Computed values

- Rb4OI in P4/nmm: r2SCAN+rVV10 volumetric mass density 3.00 g/cm^3, energy relative to competing phases 33 meV/atom, cohesion energy 2.40 eV per atom, density of states at the Fermi level 0.23 per eV per atom
- W5MnB18 in P3m1: LDA atomic volume 8.7 Å³ per atom
- Li2In2SiSe6 in Cc, (110) surface: r2SCAN surface energy γ 0.30 J/m2
- Y5Mg24 in I-43m, (110) surface: r2SCAN surface energy γ 0.85 J/m2
- AgMg2GaTe4 in I-42m, H at an interstitial site (H_{i}): the study of a defect (r2SCAN+rVV10, against HSE06's band edges) defect formation energy E_f (EF at midgap, most favorable chemical potentials) 1.87 eV
- Hg5I2 in C2/m: QSGW with the vertex bandgap Eg (QSGW + vertex) 1.73 eV, smallest direct gap in vertex-corrected quasiparticle self-consistent GW 2.16 eV
- AuP in Imma: HSE06 atomic volume 24.8 Å³ per atom
- MgCdSi2P4 in I-4, Al replacing Si (Al_{Si}): the study of a defect (r2SCAN, against HSE06's band edges, with one trapped carrier's self-interaction removed) defect formation energy E_f (EF at midgap, most favorable chemical potentials) 0.57 eV, defect formation energy E_f (most stable site, EF at mid-gap, growth conditions favoring the defect) 0.55 eV
- CaCu2Si in P21/c: r2SCAN average formation energy E_f for a vacancy set 1.03 eV
- HgInGaO4 in Imma: HSE06 computed min. direct gap 1.78 eV
- Sc3AsTe3 in P21/m: r2SCAN volumetric mass density 5.19 g/cm^3, energy relative to competing phases 52 meV/atom, cohesion energy 4.54 eV per atom, density of states at the Fermi level 0.10 per eV per atom
- Ba2NiWO6 in Fm-3m: HSE06 computed bandgap energy 4.49 eV; vs experimental value: band gap 3.2 eV (powder, UV-visible diffuse reflectance)
- Zn3P2S8 in P-4n2, atoms: as cut: G0W0 from r2SCAN computed electronic energy gap Eg in the G0W0 approximation 4.04 eV; vs experimental value: band gap 3.12 eV (optical)
- Zr5SiSb3 in P63/mcm: r2SCAN B0 122 GPa
- Ga5As3Te3 in Cm: r2SCAN magnetic moment per atom 0.00 μ_B/atom
- Ni2As in P-62m, (0001) surface: the study of adsorption in HSE06 (starting from r2SCAN's structures) E_ads(C) from HSE06 3.298 eV